Compound & Space group & Functional & Volume [Å³ per atom] & measured \\
\hline
orthorhombic CoPt15Se16 & Fmmm & r²SCANh & 21 & - \\
W4B3 & Pc & r2SCAN meta-GGA & 11 & - \\
CsPbBr2Cl & Cmcm & HSEsol & 36 & - \\
rhombohedral Na2GeTeO6 & R3 & r2SCAN meta-GGA & 12 & Na2GeTeO6 (P-31c): volume 11.96 Å³/atom (diffraction) \\
tetragonal Li8Cd & I4/mmm & r2SCAN meta-GGA & 20 & - \\
cubic CdPo & F-43m & HSEsol & 37 & volume 37.01 Å³/atom (diffraction) \\
LuAlO3 & Pnma & r²SCAN+D4 & 10 & - \\
Hf3ZrO8 & I-42m & HSEsol & 11 & - \\